Compound, Symmetry, measured, Theory, Computed energy gap [eV]
NaAg2Al3F12, Cmcm, -, HSE06, 4.80
Mo13N24, C2/m, -, r2SCAN+rVV10, 0.00
Ge5V6O25, R-3, -, HSE06, 4.00
orthorhombic CuGeO3, Pmma, "optical gap = 3.5 eV (roughly, at an unstated temperature, from the absorption edge)", HSE06, 3.87